We ran PBEsol on the monoclinic PbSbS2Br (100) surface (C2/m, #12) (6.8 Å film) and found that its EA is 4.76 eV.
When ScNiSi (Pnma) is calculated with PBE, the a-axis length is 6.433 Å, the unit-cell edge length b is 4.014 Å and the c is 6.961 Å. In experiments on it, a = 6.38, b = 4.02, c = 6.93 Å (diffraction, on the paper's own axes).
When the fergusonite YNbO4 (010) surface (C2/c, #15) (5.5 Å film) is calculated with PBE (remark: doubtful: it includes the strain energy of another functional's geometry), the specific surface energy is 1.05 J/m^2.
When a (10-10) slab of zincite (ZnO) (5.7 Å film) is calculated with LDA (remark: doubtful: it includes the strain energy of another functional's geometry), the specific surface energy is 0.97 J/m^2.
When monoclinic ordered AlTa0.5Nb0.5O4 (P2, #3) is calculated with MACE-MPA-0 (machine-learned potential), the formation energy is -3.00 eV/atom.
When a (100) film of intermetallic PtPd (about 9 Å thick ({111} on the underlying cubic axes), with Au for the outermost Pd) is calculated with PW91, the DOS within ~0.2 eV of E_F is 1.560 states/eV per atom.
When tetragonal TiHfCN (P4/mmm, #123) is calculated with PET-OMat-S (machine-learned potential), the arithmetic mean of the Voigt and Reuss shear moduli is 174.4 GPa, the E_Hill is 422.4 GPa, the second-order elastic constant C11 is 453.7 GPa, the second-order elastic constant C12 is 133.4 GPa, the second-order elastic constant C13 is 113.0 GPa and the second-order elastic constant C33 is 572.3 GPa.
When rhombohedral ordered GaAl0.75In0.25O3 (R3, #146) is calculated with MACE-MPA-0 (machine-learned potential), the compression modulus is 201 GPa.
We ran SevenNet-0 (machine-learned potential) on Hf2Ti2VN5 (I4mm) and found that its compression modulus is 273 GPa.
We ran CHGNet 0.3.0 (machine-learned potential) on the orthorhombic intermetallic WMo2 (010) surface (Fmmm, #69) (8.9 Å film) and found that its specific surface energy is 2.04 J/m^2.
We ran BLYP on LiNiOS (P3m1) and found that its formation energy is -0.93 eV/atom.
When the ilmenite TiFeO3 (0001) surface (9.2 Å film) is calculated with HSEsol, the net spin moment is 0.80 μB per atom.